Calculated properties

Within DFT (r2SCAN), ScMgRh4Tl2 [P4/mmm] is found to have an electron-phonon resistivity at 300 K of 9.5 μΩ cm.
Within DFT (r2SCAN), monoclinic Ba₂BiO₆Sb is found to have a static k value of 30.0.
Within r2SCAN, for the best-conducting or the mean polarisation, rhombohedral As₆Cu₈Li₁₅ [R3̄m] (wavelength: 633, thickness: 10) (remark: above a zero of ε1 at 0.76 eV that is too damped to count) is found to have a lowest plasmon excitation energy (polarization-averaged or polarized along the best-conducting direction) of 14.38 eV.
epsilon-titanium hydride [I4/mmm] was studied in DFT-PBEsol, where its net spin moment equals 0.00 μ_B/atom.
Within r2SCAN with the coupling to phonons, tetragonal CuHfZr [I4mm] is found to have a γ (r2SCAN) of 4.84 mJ/(mol K²).
calcite-type indium borate was studied in hybrid DFT (HSE06), where its net spin moment equals 0.00 μ_B/atom.
Within linear response in PBEsol, hexagonal Be₂LaRh₃ [P6/mmm] is found to have a λ_e-ph of 0.36.
monoclinic B₂BeO₅Sn [P2₁/c] (temperature: 300) was studied in DFT (r2SCAN), where its highest principal lattice thermal conductivity (LTC) at 300 K from an r2SCAN phonon BTE calculation equals 6.17 W/(m K), its direction-averaged phonon thermal conductivity of the isotopically pure crystal at 300 K from the Boltzmann transport equation with r2SCAN equals 3.96 W/(m K), its 4ph scattering rate Γ_4ph normalised by the total rate for heat-carrying modes at 300 K (BTE with r2SCAN force constants) equals 9 % and its phonon mean free path at 50% cumulative lattice thermal conductivity at 300 K (BTE, r2SCAN) equals 9.4 nm.
Within r2SCAN+rVV10, monoclinic O₈ScSe₂V [P2₁/c] is found to have a ρ of 4.02 g/cm³, an energy relative to competing phases of -13 meV per atom and a crystal binding energy relative to isolated atoms of 5.11 eV per atom. As measured, it has a density of 3.647 g/cm³ (β, calculated from X-ray cell).
Within DFT (r2SCAN), orthorhombic zirconium titanate [P2₁2₁2] is found to have an ion-clamped dielectric constant of 5.66, a lowest optical phonon frequency at Γ of 103 cm-1, a highest zone-centre vibrational frequency including the LO shift of 806 cm-1 and an average frequency ω_avg of the polar lattice vibrations of 141 cm-1.
Within DFT (r2SCAN), hexagonal Be₃DyPt₂ [P6/mmm] is found to have a bulk modulus K of 152 GPa.
Ni2ScSbO6 [R3] was studied in r2SCAN+U, where its calculated E_g^dir equals 3.51 eV.
tetragonal Cl₄Dy₂MgO₂ [P4̄m2] was studied in r2SCAN+rVV10 (remark: 4f moments left out), where its net spin moment equals 0.00 μ_B/atom.
orthorhombic B₃C₂F₃N₂ [Amm2] was studied in r2SCAN+rVV10, where its V/N equals 9.5 Å^3/atom.
trigonal MnTe₂V [P3̄m1] was studied in r2SCAN+rVV10, where its V/N equals 23.3 Å^3/atom.
monoclinic metaarsenous acid [Pc] was studied in DFT (r2SCAN), where its calculated electronic band gap equals 4.71 eV.
Within r2SCAN+rVV10, Ti5AlC3H [P3m1] is found to have a net spin moment of 0.00 μ_B/atom.
HfSe2I2 [C2/m] was studied in r2SCAN, of the electrons alone, where its birefringence equals 0.426 and its optical refractive index equals 2.428.
hexagonal CuSr [P6₃/mmc] was studied in DFT (r2SCAN), where its formation energy per atom equals -0.08 eV per atom.
trigonal As₂Ga₂O₇Rb₂ [P3̄m1] was studied in DD-RSH-CAM with spin-orbit coupling, where its calculated electronic band gap equals 7.48 eV.
Within DFT (r2SCAN), BaMg2CoH8 [Pmmm] is found to have a V/N of 10.8 Å^3/atom.
Within r2SCAN+rVV10, K3PdAs [Cmcm] is found to have a net spin moment of 0.09 μ_B/atom.
rock-salt tantalum carbide was studied in DFT (r2SCAN), where its V/N equals 11.1 Å^3/atom. In the lab, it shows a volume of 11.04 Å³/atom (diffraction).
Within r2SCAN+rVV10, orthorhombic HgKScSe₃ [Cmcm] is found to have a static k value of 26.9.
Within an optimally tuned hybrid (PBE-based, with a spin-orbit correction), cubic BaCl₈Pb₃ [Pm3̄m] is found to have a calculated energy difference ΔE_g between the smallest direct and fundamental band gaps using the optimally tuned (OT) hybrid of 0.58 eV.
Within HSE06 with spin-orbit coupling where it matters, SrMg5Sb2As2 [P-3m1] (carriers: electrons) is found to have an electron effective mass of 0.33 mₑ.
Within hybrid DFT (HSE06), orthorhombic C₂InN₃ [Ama2] is found to have a calculated E_g^dir of 2.56 eV.
hexagonal BeSiYb [P6₃/mmc] was studied in DFT (r2SCAN), where its ρ equals 6.63 g/cm³, its energy relative to competing phases equals 3 meV per atom, its crystal binding energy relative to isolated atoms equals 4.02 eV per atom and its total density of states (TDOS) at E_F equals 1.44 per eV per atom.
rhombohedral Bi₂LuY [R3̄m] was studied in DFT (r2SCAN), where its formation energy per atom equals -1.02 eV per atom.
tetragonal BaO₆PbTi₂ [I4mm] was studied in DFT (r2SCAN), where its V/N equals 13.0 Å^3/atom.
Within r2SCAN+rVV10, averaged at 300 K, trigonal As₂Mg₂Mn [P3̄m1] is found to have a ⟨m_h*⟩ of 0.34 mₑ.
KBF4 [I-42m] was studied in DFT (r2SCAN), where its V/N equals 15.3 Å^3/atom. In experiments on KBF4 (Pnma), the volume is 11.61 Å³/atom (diffraction).